Calculated properties

indium gallium aluminum arsenide InGaAl8As10 (Cm) | PET-OMat-S (machine-learned potential) | Debye temperature from elastic constants 353.7 K
simple cubic Sb | DFT-r2SCAN | a-axis lattice constant 3.087 Å | mass density 6.873 g cm⁻³ | average nearest-neighbor distance 3.087 Å; vs measured: a = 3.16 Å (diffraction); Sb (alpha (grey), rhombohedral, R-3m): density 6.68 g/cm³ (298 K)
hafnium titanium oxide HfTiO4 (Pc), under uniaxial strain of +1% in the [100] direction, other dimensions fixed | DFT-PBE | computed minimum direct band gap 2.860 eV
Sr2HfTiO6 (Fm-3m) | PBEsol+U (remark: doubtful: it includes the strain energy of another functional's geometry) | E − E(Amm2) -18.90 meV atom⁻¹